Task: estimate the GGA-PBEsol result for MgCoO2 (R-3m) (at 6 GPa).
Answer: lattice parameter a 2.909 Å, lattice parameter c 14.57 Å, density ρ 5.377 g/cm3, mean nearest-neighbour distance 2.061 Å, shortest Mg–neighbor distance in the first coordination shell 2.049 Å and longest center-to-vertex distance in the Mg coordination polyhedron 2.049 Å

Q: What does GGA-PBEsol give for Ag2ZnSiSe4 (I-4)?
A: The conduction-band effective mass is 0.09 m_e.

Q: What does DFT-LDA give for an atomically thin sheet of tin monoxide (SnO) (biaxial in-plane strain ε = -1%)?
A: The mean nearest-neighbour distance is 2.121 Å, the out-of-plane distance between the outermost atoms is 2.708 Å, the shortest O–neighbor distance in the first coordination shell is 2.121 Å and the longest center-to-vertex distance in the O coordination polyhedron is 2.159 Å.

Task: estimate the GGA-PBEsol result for ZrNbP (Pnma) (biaxial ε∥ = +1.2%, (001) plane).
Answer: density of electronic states g(E) within roughly 0.4 eV on either side of the Fermi level 0.436 states/eV per atom, E_strained − E_unstrained 5.391 meV atom⁻¹ and mean biaxial stress (tension positive) 4.433 GPa

Task: estimate the GGA-PBEsol result for anatase-type zirconia (I4_1/amd).
Answer: G_VRH 37.59 GPa, aggregate Young's modulus Y (VRH) 105.6 GPa, energy difference ΔE vs. the rutile-type polymorph -23.84 meV atom⁻¹, Poisson's ratio from the Hill-averaged bulk and shear moduli 0.404 and longitudinal wave velocity of the polycrystalline aggregate 6.984 km/s
In the lab, ZrO2 (P21/c) shows a Young's modulus of 244 GPa (powder, compiled measurements extrapolated to zero porosity). In the lab, ZrO2 (monoclinic, P21/c) shows a shear modulus of 97 GPa (polycrystal, extrapolated to zero porosity). In the lab, ZrO2 (phase not stated) shows a Poisson's ratio of 0.3 (commercial gauge block ceramic) and a longitudinal speed of sound of 7020 m/s (ceramic, sample density 5.70 g/cm3).

Q: What does rev-vdW-DF2 give for ordered ReSe1.5Te0.5 (P3m1) (under an applied pressure of 4 GPa)?
A: The atomic volume is 20 Å3/atom.

Q: What does GGA-PBE give for Ni2GaBi (Pmn2_1)?
A: The atomic volume is 16 Å3/atom.

Task: estimate the GGA-PBE result for Sc4InB2N7 (Cm).
Answer: lattice parameter a 13.45 Å, lattice parameter b 3.017 Å, lattice parameter c 8.388 Å, density ρ 4.150 g/cm3, mean nearest-neighbour distance 1.869 Å and β angle of the conventional unit cell 103.1 deg

Task: estimate the DFT-LDA result for wurtzite CdS (P63mc) (+1.6% biaxial strain in the (0001) plane).
Answer: calculated energy gap 1.0 eV
As measured, unstrained CdS (P63mc) has a band gap of 2.5 eV (298 K).

Q: What does GGA-PBEsol give for In2O (Pn-3m)?
A: The atomic volume is 21 Å3/atom.

Q: What does PET-OMAD-S+D3(BJ) (machine-learned potential) give for ordered Ge0.125Si0.875C (P3m1) (+2% strain along the [0001] axis, no transverse cell relaxation)?
A: The E_strained − E_unstrained is 6.659 meV atom⁻¹ and the applied uniaxial stress (σ > 0 for tension) is 10.08 GPa.

Q: What does rSCAN give for Ba3PbF8 (Pm-3m) (remark: doubtful: it includes the strain energy of another functional's geometry)?
A: The formation energy from the elements is -3.7 eV atom⁻¹.

Q: What does GGA-PBE give for YGa3O6 (R3) (biaxial ε∥ = -2%, (0001) plane)?
A: The strain component in the direction normal to (0001) is 1.645 %.

Task: estimate the r²SCAN result for TaVMoC3 (P3m1).
Answer: formation energy from the elements -0.4 eV atom⁻¹

Q: What does PET-MAD-S 1.6 (machine-learned potential) give for ZrTaCSi (R3m) (at 6 GPa)?
A: The atomic volume is 14 Å3/atom.

Task: estimate the SevenNet-l3i5 (machine-learned potential) result for ordered Ge0.25Si0.75 (Fmm2) (under uniaxial strain of -1.5% in the [001] direction).
Answer: atomic volume 22 Å3/atom